Calculated properties

HSEsol gives the (100) facet of BaMg2AgSi (space group I4mm, tetragonal) (film thickness 6.8 Å) a density of states within about 0.2 eV of the Fermi level of 0.516 states/eV per atom.
Hartree-Fock predicts that NaAg3ZrSe3S (space group R3m) has a highest zone-centre vibration of the computed cell of 366.9 cm⁻¹ and an energy of mixing from NaAg3ZrSe4 and NaAg3ZrS4 in the P-43m structure of -0.352 meV/atom.
HSE06 hybrid DFT predicts that Ga3Al2P3Sb2 (space group R3m) has a density of states within about 0.4 eV of the Fermi level of 0.014 states/eV per atom.
SevenNet-0 (machine-learned potential) predicts that Ca substituting for Y in ThSi2-type YSi2 (space group I41/amd) (1 in 10) has a substitution energy of 0.57 eV.
optPBE-vdW predicts that a neutral iron antisite on the silver site (FeAg) in FePd9Ag2 (space group P4/mmm, tetragonal) (24-atom supercell, elemental reference states) (remark: doubtful: it includes the strain energy of another functional's geometry) has a defect formation energy of -0.25 eV.
HSE06 hybrid DFT predicts that the (10-11) facet of BaBi2O6 (space group P-31m, trigonal) (film thickness 3.7 Å) has an electron affinity of 4.71 eV.
SevenNet-0+D3(BJ) (machine-learned potential) gives a neutral Si vacancy in a sheet of YSiTe3 (40-atom cell, from the pure elements) (remark: doubtful) a defect formation energy of 1.09 eV.
DFT (PBEsol) predicts that a slab model of the (010) surface of IrCo (thickness ≈ 8 Å, indexed as {0001} in the underlying hexagonal cell, Pt substituted for the outermost Co) has a work function of 5.58 eV.
r2SCAN meta-GGA predicts that Ta2W2S7Se (space group Cm) has a density of states within about 0.4 eV of the Fermi level of 0.267 states/eV per atom.
DD-RSH-CAM predicts that As substituting for Si in Zn2SiO4-V (space group Imma) (1 in 4) has a calculated gap between filled and empty levels of 2.350 eV, a net spin moment of the cell of 1 μB and a largest spin moment on one atom of 0.247 μB.
r2SCAN meta-GGA predicts that a neutral vacant germanium site (VGe) (site 2 of 3) in SnGe3S2Se2 (space group R3m, rhombohedral) (32-atom supercell, elemental reference states) (remark: doubtful: it relaxed to a cell whose proportions differ from the given one's by over 8%) has a defect formation energy of 0.28 eV.
r2SCAN-L predicts that TiW2 (space group Fd-3m, cubic) has a density of states within about 0.4 eV of the Fermi level of 0.518 states/eV per atom.
PBEsol+D3 predicts that an arsenic-for-aluminum substitution (AsAl) in NiAs-type aluminum phosphide (space group P63/mmc, hexagonal) (1 out of 18) has a density of states within about 0.4 eV of the Fermi level of 0.182 states/eV per atom.
HSE06 hybrid DFT predicts that La substituting for Sc in Sc2TiSnN (space group P4/mmm) (1 in 12) has a density of states within about 0.4 eV of the Fermi level of 0.621 states/eV per atom.
PET-OMat-S (machine-learned potential) predicts that the (001) surface of HfTa4C5 (space group I4/m) (8.9 Å film) has a surface energy of 1.24 J/m2.
PET-OMat-S (machine-learned potential) gives a lithium-for-magnesium substitution (LiMg) (site 2 of 3) in Mg5Zn3O8 (space group P2/m, monoclinic) (1 out of 10) a substitution energy of 2.40 eV.
As measured, bulk Ir (Fm-3m) has a band gap of 0 eV (a metal, no gap). HSE06 hybrid DFT predicts that the (311) facet of face-centered cubic iridium (film thickness 13.9 Å) has a calculated band gap of 0.00 eV.
r2SCAN+SOC predicts that NbMo6 (space group R-3, rhombohedral) has a density of states within about 0.4 eV of the Fermi level of 0.524 states/eV per atom.
rVV10 predicts that Ga substituting for Sn in ZrTi2SnS8 (space group P2/m) (1 in 4) has a substitution energy of 0.08 eV.
HSE06 hybrid DFT gives a germanium-for-nitrogen substitution (GeN) in Sr3NBi (space group Pm-3m, cubic) (1 out of 7) (remark: doubtful) a net spin moment of the cell of 0.500 μB and a largest spin moment on one atom of 0.218 μB.
DFT (PBEsol) gives LaYCu2 (space group Fm-3m, cubic) an energy of formation of -0.13 eV/atom.
DFT (PBEsol) gives Sc2HfZn6 (space group P6/mmm, hexagonal) a volume of 16.4 Å³/atom.
r2SCAN meta-GGA predicts that the (100) surface of Pt2Sn (space group I4/mmm) (7.8 Å film) has a mean distance to the nearest neighbour of 2.637 Å, a distance between the film's outermost nuclei of 6.493 Å and a shortest distance between two atoms of 2.581 Å.
BEEF-vdW gives the (010) facet of Ag2HgSnS3Te (space group Cm, monoclinic) (film thickness 8.2 Å) (remark: doubtful: it includes the strain energy of another functional's geometry) a surface energy of 0.21 J/m2.
optB88-vdW predicts that a tungsten-for-platinum substitution (WPt) in PtTe (space group R-3m, rhombohedral) (1 out of 14) has a density of states within about 0.4 eV of the Fermi level of 0.467 states/eV per atom.
DFT (PBEsol) gives HfZrPt12Ag2 (space group I4/mmm, tetragonal) an energy of formation of -0.56 eV/atom.
LC-ωPBE gives a sulfur-for-selenium substitution (SSe) (site 4 of 4) in Pb7Se4Te3 (space group Cm, monoclinic) (1 out of 12) a calculated widest gap near the Fermi level of 4.397 eV and a calculated gap between filled and empty levels of 4.397 eV.
MN12-SX gives a chromium-for-vanadium substitution (Cr_V) in cubic trivanadium silicide (with 16.7% chromium) a density of states within about 0.4 eV of the Fermi level of 0.686 states/eV per atom.
vdW-DF-cx gives Ba2VO4 (space group P21/c, monoclinic) (remark: doubtful: it includes the strain energy of another functional's geometry) an energy of formation of -3.00 eV/atom.
HSE06 hybrid DFT predicts that a neutral Ba vacancy in Ba2Au3Sn4As (space group P-4m2) (30-atom cell) has a density of states within about 0.4 eV of the Fermi level of 0.385 states/eV per atom.
HSE06 hybrid DFT gives the (010) facet of Ti3C2O (space group C2/m, monoclinic) (film thickness 4.5 Å) a calculated band gap of 0.00 eV.
r2SCAN meta-GGA predicts that the (110) surface of PdAg2GaF6 (space group P-1) (6.5 Å film) has a density of states within about 0.2 eV of the Fermi level of 0.388 states/eV per atom.